{"formula": "AgAlSiSe4", "sg": "I-4", "xc": "PET-OMAD-S (machine-learned potential)", "remark": "without LO-TO splitting", "highest Γ-point phonon frequency [1/cm]": 416}
{"formula": "Ga3Al2AsSb4", "sg": "#160", "xc": "SCAN", "DOS near EF (about ±0.2 eV) [states/eV per atom]": 0.035}
{"formula": "SnS2", "sg": "Pa-3", "xc": "OFR2", "average volume per atom [Å³ per atom]": 25.5}
{"formula": "CaBiAsO6", "sg": "#149", "xc": "r²SCAN", "E_f [eV per atom]": -1.67}
{"formula": "TaPd3", "sg": "#194", "xc": "r²SCAN+rVV10", "average volume per atom [Å³ per atom]": 15.1, "measured": "TaPd3 (I4/mmm): volume 15.01 Å³/atom (diffraction)"}
{"formula": "BiAsTe", "sg": "#12", "case": "at 1 GPa", "xc": "r²SCAN+D3(BJ)", "lowest Γ-point phonon frequency excluding acoustic modes (imaginary reported as negative) [1/cm]": -48.79}
{"formula": "Ta2Pd", "sg": "#140", "xc": "optB86b-vdW", "average volume per atom [Å³ per atom]": 17.3}
{"formula": "Mg3CdTeS3", "sg": "R3m", "case": "-0.5% uniaxial strain along [11-20]", "xc": "SCAN+rVV10", "average volume per atom [Å³ per atom]": 25.3}
{"formula": "Li2BaSiS4", "sg": "I-42m", "xc": "r²SCAN", "static dielectric constant": 8.5}
{"formula": "V2Ni2PtPd", "sg": "#25", "case": "-1.5% biaxial strain in the (100) plane", "xc": "CHGNet 0.3.0 (machine-learned potential)", "energy difference ΔE with respect to the unstrained lattice [meV atom⁻¹]": 3.483, "mean in-plane stress σ∥ (positive = tensile) [GPa]": -2.696}
{"formula": "Hg3STeSe", "sg": "P21", "xc": "DFT-LDA", "average volume per atom [Å³ per atom]": 28.7}
{"formula": "CaAl2C2", "sg": "#164", "xc": "GGA-PBEsol", "Debye temperature derived from elastic moduli [K]": 848.1}